Within PBE0, ordered W<sub>0.5</sub>Mo<sub>0.5</sub>Te<sub>2</sub> (#187) is found to have a theoretical smallest direct gap of 2.064 eV.

anti-CdCl2-type Cs<sub>2</sub>O was studied in r²SCAN, where its volume equals 34.2 Å³ per atom. In the lab, Cs2O (R-3m) shows a volume of 33.10 Å³/atom (diffraction).

CdIn2SiO6 (P4/mmm) was studied in PBE, where its density of states within about 0.2 eV of the Fermi level equals 0.205 states/eV per atom.

Nb<sub>2</sub>Ta<sub>2</sub>TiN<sub>5</sub> (#160) (at 4 gigapascals) was studied in PBE, where its density of states within about 0.2 eV of the Fermi level equals 0.451 states/eV per atom.

Within vdW-DF-C09, SnSSe (#8) (biaxial ε<sub>∥</sub> = +2.4%, (100) plane) is found to have a theoretical band gap of 0.47 eV. When SnSSe (alloy, P-3m1) is measured, the band gap is 1.59 eV (nanostructure, diffuse reflectance).

Within PBEsol, cubic HfPbO<sub>3</sub> (#221) (remark: doubtful) is found to have a hole mass (harmonic mean over directions) of 0.461 m_e.

Within PBE, Zr<sub>3</sub>SiGe<sub>2</sub>O<sub>12</sub> (#3) is found to have a mean electron mass of 0.73 electron masses.

Within vdW-DF, Zn<sub>2</sub>MgO<sub>3</sub> (#44) is found to have a hole mass (harmonic mean over directions) of 0.728 m_e.